formula & symmetry & system & experimental value & functional & remark & result \\
\hline
Cs2Ba3(P2O7)2 & P212121 & on the r2SCAN structure & - & G₀W₀@r2SCAN, plus r2SCAN's shift by spin-orbit coupling & - & calculated minimum direct band gap 8.02 eV \\
GaV4S8 & F-43m & - & saturation moment per atom 0.062 μB & SCAN & - & net magnetization 0.38 Bohr magnetons per atom \\
potassium fluoride & #225 & - & a = 5.33 Å (sodium chloride structure, 298 K) & rVV10 & - & unit cell dimension a 5.312 Å \\
ScRh3 & Pm-3m & - & volume 14.93 Å³/atom (diffraction) & RPBE & - & volume per atom 15.5 Å3/atom \\
gray arsenic & #166 & - & bulk modulus 59 GPa & rVV10, Reuss's bound, as under hydrostatic pressure & - & bulk modulus B 32 GPa \\
gamma'-MoC & P63/mmc & - & MoC (phase not stated): formation enthalpy -2 kcal/mol (298 K) & DFT (r2SCAN) & - & ΔE$_{f}$ 0.07 eV atom⁻¹ \\
phenacite (beryllium silicate) & - & - & volume 8.75 Å³/atom (298 K, diffraction) & RPBE & - & volume per atom 9.3 Å3/atom \\
magnesium indium sulfide & #74 & at the r2SCAN geometry & - & G0W0 and the Wannier-Mott model, for the lowest exciton, which may be dark or indirect & with the binding by the Wannier–Mott model & calculated optical band gap 2.22 eV \\
beta-K3AlF6 & I4/m & - & K3AlF6 (I41/a): formation enthalpy -3.4475 eV/atom (298 K) & r2SCANh & - & ΔE$_{f}$ -3.47 eV atom⁻¹ \\
rock-salt TiN & Fm-3m & - & - & r2SCAN+D3 & the same as its TO mode, since it is a metal in this method & ν$_{LO}$(Γ) 537 1/cm \\
Ni3Sn-type Mg$_{0.75}$Cd$_{0.25}$ & - & - & a = 6.31, c = 5.08 Å (D0_19) & DFT (LDA) & - & unit cell dimension a 6.180 Å; lattice parameter c 4.882 Å \\
CuInTe2 & I-42d & - & formation enthalpy -107.1 kJ/mol & B3LYP & - & ΔE$_{f}$ -0.47 eV atom⁻¹ \\